AgTlInAlF6 (F-43m)
functional: PBEsol
maximum zone-centre vibrational frequency of the computational cell: 559.7 cm⁻¹

NaDyS2 (R-3m), +1% biaxial strain in the (11-20) plane
functional: PBEsol
unit cell dimension c: 19.92 Å
ρ_calc: 4.641 g/cm^3
mean NN distance: 2.765 Å
shortest Dy–neighbor distance in the first coordination shell: 2.718 Å
largest Dy–ligand distance in the first coordination shell: 2.731 Å
perpendicular strain ε⊥ along the (11-20) normal: -0.493 %
observed: unstrained NaDyS2 (R-3m): a = 3.979, c = 19.898 Å (powder, diffraction)